DFT results

Q: What does PBEsol give for Ca2Ni5O12 (P-1)?
A: The cell volume per atom is 11.2 A^3/atom.

Task: estimate the r2SCAN+U result for LaMn3Cr4O12 (C2/c).
Answer: cell volume per atom 11.2 A^3/atom

Q: What does r²SCAN give for Ag3Fe(CN)6 (P-31m)?
A: The cell volume per atom is 17.9 A^3/atom.

Task: estimate the HSEsol result for CsYSiS4 (P212121).
Answer: cell volume per atom 26.3 A^3/atom

Task: estimate the r²SCAN result for UTaB4 (P6/mmm).
Answer: cell volume per atom 10.1 A^3/atom

As measured, YbAuBi (F-43m) has a volume of 26.74 Å³/atom (diffraction).
Task: estimate the r²SCAN result for YbAuBi (F-43m).
Answer: cell volume per atom 27.1 A^3/atom

Q: What does PBE give for Sc3Ti2Sn3 (P6_3/mcm)?
A: The cell volume per atom is 21.5 A^3/atom.

Task: estimate the r²SCAN result for RbReF5 (P4/mmm).
Answer: cell volume per atom 18.9 A^3/atom

Measurements on CsNaSe (P4/nmm) find a volume of 33.56 Å³/atom (diffraction).
Task: estimate the PBE result for CsNaSe (P4/nmm).
Answer: cell volume per atom 34.7 A^3/atom

Task: estimate the r2SCAN+rVV10 result for LaAuCdAs2 (P3m1).
Answer: cell volume per atom 24.1 A^3/atom

Task: estimate the PBEsol result for NbFe4Al5 (Amm2).
Answer: cell volume per atom 12.6 A^3/atom

Q: What does r²SCAN give for KNaO (P6_3/mmc)?
A: The cell volume per atom is 16.8 A^3/atom.

Q: What does PBE give for Ba2BiAs2 (Fmmm)?
A: The cell volume per atom is 34.7 A^3/atom.

Task: estimate the r2SCAN+rVV10 result for CsTl2BiBr6 (P2_1).
Answer: cell volume per atom 36.9 A^3/atom

Task: estimate the optB86b-vdW result for ZrTi2S6 (P-31m).
Answer: cell volume per atom 20.1 A^3/atom

Task: estimate the r2SCANh result for MgZnBe2Se4 (I-4).
Answer: cell volume per atom 20.6 A^3/atom